At the GGA-PBEsol level, boron nitride (space group No. 194) (+2.4% biaxial strain in the (0001) plane) shows a me* of 0.55 m₀.
At the rev-vdW-DF2 level, chromium disulfide (space group No. 227) (started as R-3m) shows a D_calc of 3.726 g/cm3, a mean nearest-neighbour distance of 2.339 Å, a lattice parameter a of 9.390 Å and a shortest interatomic distance involving Cr of 2.339 Å.
According to GGA-PBEsol, Li2MnCoP2 (space group No. 115) (+1% biaxial strain in the (001) plane) (remark: without LO-TO splitting) has an ω_max(Γ) of 419 cm^-1.
At the BLYP level, Ni3Cu (space group No. 139) (remark: doubtful: it includes the strain energy of another functional's geometry) shows an energy difference ΔE with respect to the R-3m phase of 20.77 meV/atom.
At the GGA-PBEsol level, AgCuCd (space group Imma) (-1.5% uniaxial strain along [001]) shows a density of states N(E) averaged over approximately EF ± 0.2 eV of 0.341 states/eV per atom, a strain energy per atom of 0.547 meV/atom and a σ (uniaxial, tension positive) of -0.656 GPa.
At the PET-OMAD-S (machine-learned potential) level, ordered InP0.8As0.2 (space group No. 8) shows a formation energy per atom of -0.20 eV atom⁻¹.
According to SevenNet-0+D3(BJ) (machine-learned potential), cubic indium phosphide (space group No. 216) (-0.5% uniaxial strain along [110]) has a strain energy per atom of 0.150 meV/atom and a σ (uniaxial, tension positive) of -0.377 GPa.
At the GGA-PBEsol level, bcc iron (space group No. 229) (-3.6% uniaxial strain along [001], other dimensions held) shows a density of states N(E) averaged over approximately EF ± 0.2 eV of 0.947 states/eV per atom, an avg. Fermi velocity vF of 4.264 10⁵ m/s, a spin polarization near EF of 40.65 %, a maximum local spin moment of 2.029 μ_B, a strain energy per atom of 15.89 meV/atom and a σ (uniaxial, tension positive) of -13.17 GPa. Experimentally, unstrained Fe (Im-3m) has an ordered moment of 2.2 μB (for Fe, polarized neutron diffraction).
At the GGA-PBE level, Ag2Ga3 (space group No. 164) (on the lattice of Ni2Ga3) shows an intraband plasma frequency ωp (isotropic average) of 7.739 eV, an in-plane Drude plasma frequency of 7.942 eV, a ħω_p,c of 7.316 eV, a direction-averaged ρλ of 9.017 10⁻¹⁶ Ω m², a resistivity–mean free path product in the basal plane of 8.720 10⁻¹⁶ Ω m² and a ρλ along the c-axis of 9.678 10⁻¹⁶ Ω m².
At the PW91 level, yttrium orthoaluminate (space group No. 167) shows a volume per atom of 10.4 Å^3/atom. Experiment gives YAlO3 (P63/mmc) a volume of 12.34 Å³/atom (diffraction).
According to PBE+D3(BJ), ordered In0.5Ga0.5S0.5Se0.5 (space group No. 187) has a formation energy per atom of -0.57 eV atom⁻¹.
At the GGA-PBE level, hexagonal Laves phase HfFe2 (+1.5% uniaxial strain along [0001]) shows an average strain perpendicular to the loading direction of -0.386 %.
At the GGA-PBEsol level, SnGeO4 (space group Pnc2) (-1.5% biaxial strain in the (001) plane) (remark: doubtful) shows a hole conductivity effective mass (directional harmonic mean) of 2.416 m₀.
According to HSE06@PBE, ordered Sn0.25Ge0.25Si0.5O2 (space group No. 6) has a computed lowest direct bandgap of 4.303 eV.
According to GGA-PBE, CrNiB3 (space group Cmcm) has a formation energy per atom of -0.32 eV atom⁻¹.
According to PET-OMat-S (machine-learned potential), IrPt3Si4 (space group Pm) has a minimum optical phonon frequency ω_min at the Γ point (imaginary modes negative) of 27.37 cm^-1.
According to vdW-DF, Li2Mn3TaO8 (space group No. 12) has a magnetic moment of 0.28 μ_B/atom.
According to GGA-PBEsol, ScInO3 (space group No. 161) has a bulk modulus B of 175 GPa.
According to MACE-MPA-0 (machine-learned potential), ZrSiN2O (space group No. 8) has a VRH shear modulus G of 50.86 GPa, a Young's modulus E in the Hill approximation of 127.7 GPa, a Poisson's ratio from the Hill-averaged bulk and shear moduli of 0.255, a speed of sound (longitudinal, polycrystalline) of 6.494 km s⁻¹, a polycrystalline shear wave velocity of 3.724 km s⁻¹ and a θD from elastic constants of 501.7 K.
At the HSE06@PBE level, MgZn2O3 (space group No. 186) shows a computed bandgap of 3.08 eV. In experiments on MgZn2O3 (alloy, P63mc), the band gap is 3.99 eV (film, optical transmission).
According to GGA-PBE, K2MgGeO4 (space group No. 216) (remark: doubtful) has a hole conductivity effective mass (directional harmonic mean) of 2.352 m₀.
According to rSCAN, rock-salt SrTe (space group Fm-3m) (-1.2% uniaxial strain along [001]) has a strain energy per atom of 1.531 meV/atom and a σ (uniaxial, tension positive) of -1.027 GPa.
At the revPBE level, ordered Si0.5Ge0.5 (space group No. 164) (+4.5% biaxial strain in the (0001) plane) shows a minimum optical phonon frequency ω_min at the Γ point (imaginary modes negative) of 48.15 cm^-1.
According to LDA, SbTiNbO6 (space group No. 2) (+1% biaxial strain in the (001) plane) has a computed lowest direct bandgap of 2.192 eV.